Calculated properties

## TlSnAs2 (P3m1, #156)
r²SCAN results
average volume per atom: 28.3 Å^3/atom

## K2CuCd2O2(CO3)2 (Cmce)
r²SCAN results
net magnetic moment μ: 0.00 μB per atom

## LiTl2AlF6 (Fm-3m, #225)
r²SCAN results
formation energy: -2.97 eV per atom

## LiNd (Pm-3m, #221)
r²SCAN results
remark: 4f moments left out
net magnetic moment μ: 0.27 μB per atom

## EuGa2 (Imma, #74)
GGA-PBE results
average volume per atom: 22.3 Å^3/atom
measured: volume = 22.55 Å³/atom (293 K, diffraction)

## KLu(SO4)2 (C2)
r²SCAN results
formation energy: -2.23 eV per atom

## KEuTiO4 (P4/nmm)
r²SCAN results
formation energy: -3.01 eV per atom

## B2 ScIr (Pm-3m)
GGA-PBE results
net magnetic moment μ: 0.00 μB per atom

## CsTh2Se6 (Immm)
r²SCAN+rVV10 results
formation energy: -1.71 eV per atom

## SmPtIn (P-62m, #189)
GGA-PBE results
crystal density: 11.13 g/cm3
signed distance to the hull of all other phases (positive above): -84 meV/atom
DOS at E_F: 0.87 per eV per atom

## SrSiF6 (R-3m, #166)
HSE results
net magnetic moment μ: 0.00 μB per atom

## LiBeB3N4 (Pm, #6)
r²SCANh results
formation energy: -1.24 eV per atom

## Cs2SO4 (P63mc, #186)
HSE results
calculated E_g^dir: 7.06 eV

## MoCl3 (P63/mcm), transition: Néel
r²SCAN+U+rVV10 fit to orders, mean field results
mean-field Néel temperature T_N from energy mapping: 705 K

## SmNi3Sn2 (P-62m, #189)
GGA-PBE results
formation energy: -0.45 eV per atom

## CrNbV2O8 (Cm, #8)
r²SCAN+U results
largest atom-resolved magnetic moment: 2.41 μ_B
μ_0M_s: 0.47 T
magnetic energy difference ΔE = E_other − E_FM (lowest-energy other order): 10.5 meV per magnetic atom

## 1T-Li2MnO2, compare: mixture
LDA against the same mixture results
LDA energy relative to the mixture of competing phases: 229 meV/atom

## NiFe2S4 (Fd-3m)
r²SCAN results
formation energy: -0.47 eV per atom

## half-Heusler LiMgBi
HSE results
calculated E_gap: 0.66 eV
measured: band gap = 0.4 eV (antifluorite type)

## trigonal Li2ZrF6
HSE results
calculated E_gap: 9.15 eV

## LiAgPb2F6 (P21/c, #14)
HSE results
calculated E_g^dir: 4.98 eV

## ZrCoSi3 (Cmmm, #65)
GGA-PBE results
crystal density: 5.17 g/cm3
signed distance to the hull of all other phases (positive above): 4 meV/atom
atomization energy per atom: 5.63 eV per atom
DOS at E_F: 0.33 per eV per atom

## Ca2I2O7 (C2/m, #12)
G0W0 with spin-orbit coupling results
calculated E_gap: 5.03 eV

## AuScSe2 (R-3m, #166), nonmagnetic calculation
r²SCAN+rVV10 results
average volume per atom: 21.5 Å^3/atom

## Co3VSe4 (R3m, #160)
r²SCAN+rVV10 results
formation energy: -0.45 eV per atom

## AuCl (Ibam, #72)
r²SCAN results
crystal density: 7.26 g/cm3
signed distance to the hull of all other phases (positive above): 26 meV/atom
atomization energy per atom: 2.65 eV per atom
measured: AuCl (I41/amd): cohesive energy = 129.2 kcal/mol (298 K); AuCl (orthorhombic): density = 7.6 g/cm³ (298 K)

## Tl3OBr (P63/mmc, #194)
HSE results
calculated E_gap: 1.84 eV

## NiFe2O4 (P-1, #2), transition: Néel
r²SCAN linear response results
mean-field Néel temperature T_N from linear-response theory: 1014 K

## LaMg3As3 (R3m, #160)
r²SCAN+rVV10 results
formation energy: -1.06 eV per atom

## VSO4·H2O (C2/c, #15)
r²SCAN results
remark: the magnetic order is undecided
net magnetic moment μ: 0.33 μB per atom

## BaAl2Si2 (I4/mmm, #139)
r²SCAN+rVV10 results
formation energy: -0.37 eV per atom

## K2ReF6 (Fm-3m, #225)
r²SCAN results
average volume per atom: 16.2 Å^3/atom
measured: K2ReF6 (P-3m1): volume = 15.34 Å³/atom (diffraction)